Computed values

Q: What does r2SCAN give for tetragonal manganese(II) niobate [P4_2/mnm, No. 136]?
A: The average volume per atom is 11.7 Å³/atom.
When MnNb2O6 (Pbcn) is measured, the volume is 11.73 Å³/atom (diffraction).

Task: estimate the WC result for Al2SiO5 [Pnnm].
Answer: theoretical E_g 4.99 eV
As measured, it has a band gap of 9.2 eV (andalusite, 300 K, normal-incidence specular reflectance).

Task: estimate the HSE12s+SOC result for cubic Bi2GaPb [Fm-3m, No. 225].
Answer: lowest optical phonon frequency at Γ (imaginary shown as negative) 45.73 cm^-1

Task: estimate the PBEsol result for orthorhombic AlIr6Zn5 [Immm, No. 71] (-1% uniaxial strain along [100]).
Answer: average volume per atom 13.3 Å³/atom

Task: estimate the MS2 result for tetragonal Na2PTe4Tl [I-42m, No. 121].
Answer: hole eff. mass (directional harmonic avg.) 0.639 m_0

Task: estimate the rev-vdW-DF2 result for monoclinic NbPt2Se4Te2 [Cm, No. 8].
Answer: average volume per atom 23.2 Å³/atom

Task: estimate the PBEsol result for orthorhombic Ir10TaTi [Pmmm, No. 47].
Answer: density of states N(E) averaged over approximately E_F ± 0.4 eV 0.747 states/eV per atom

Q: What does r2SCAN give for ScCuV2O7 [C2] (remark: doubtful)?
A: The hole eff. mass (directional harmonic avg.) is 3.506 m_0.

Q: What does vdW-DF3-opt1 give for orthorhombic C2H3P [Cmc2_1, No. 36]?
A: The average volume per atom is 12.3 Å³/atom.

Q: What does HSEsol give for tetragonal AlBaFTe2 [P4/mmm, No. 123]?
A: The theoretical E_g is 0.00 eV.

Q: What does r2SCAN give for monoclinic BaCa3Sb4Sn2 [C2, No. 5] (at 2 GPa)?
A: The theoretical E_g is 0.00 eV.

Q: What does HSE06 give for trigonal BiHfLaO6 [P312, No. 149]?
A: The heat of formation is -2.57 eV atom⁻¹.

Task: estimate the r2SCAN+D3(BJ) result for C2H2BClF3N [P-1] (at 1 GPa).
Answer: lowest optical phonon frequency at Γ (imaginary shown as negative) 48.71 cm^-1

Task: estimate the r2SCAN result for KTaO3 [Pm-3m] (+0.5% biaxial strain in the (110) plane).
Answer: average volume per atom 12.8 Å³/atom
In the lab, unstrained KTaO3 (Pm-3m) shows a volume of 12.69 Å³/atom (298 K, diffraction).

Q: What does LDA give for CsInI3 [R-3] (remark: doubtful: it includes the strain energy of another functional's geometry)?
A: The heat of formation is -1.23 eV atom⁻¹.

Q: What does PBEsol give for tetragonal Ce2Pb3Pt4Zn [P-4m2, No. 115]?
A: The density of states N(E) averaged over approximately E_F ± 0.2 eV is 2.459 states/eV per atom, the spin polarization near the Fermi level is 66.62 % and the highest spin moment of any atom is 0.572 μB.

Task: estimate the r2SCAN result for rhombohedral F6IrLi [R-3m, No. 166].
Answer: average volume per atom 12.7 Å³/atom
In the lab, F6IrLi (R-3) shows a volume of 12.60 Å³/atom (diffraction).

Task: estimate the r2SCAN result for orthorhombic Ag2CdSSe3Ti [Amm2, No. 38].
Answer: hole eff. mass (directional harmonic avg.) 0.652 m_0

Task: estimate the PBEsol result for Y2AuCu [Pmc21] (on the lattice of La2AuCu).
Answer: theoretical E_g 0.00 eV

Task: estimate the PET-MAD-S 1.6+D3(BJ) (machine-learned potential) result for orthorhombic C4H10N2O4 [Pccn, No. 56] (+2% biaxial strain in the (010) plane, other dimensions held).
Answer: ΔE vs. the undeformed cell 0.754 meV/atom and average of the two in-plane principal stresses (tension taken as positive) 0.705 GPa

Task: estimate the PET-OMat-S (machine-learned potential) result for trigonal C7Ge2Sn3 [P3m1, No. 156].
Answer: heat of formation 0.98 eV atom⁻¹

Q: What does PBEsol give for monoclinic NiPt2 [C2/m, No. 12]?
A: The average volume per atom is 13.6 Å³/atom.

Task: estimate the M06 result for cubic IrNbPb [F-43m, No. 216].
Answer: theoretical E_g (direct) 2.365 eV

Task: estimate the evGW@r2SCAN result for orthorhombic O6SnSr2Zr [Pmm2, No. 25].
Answer: theoretical E_g (direct) 6.518 eV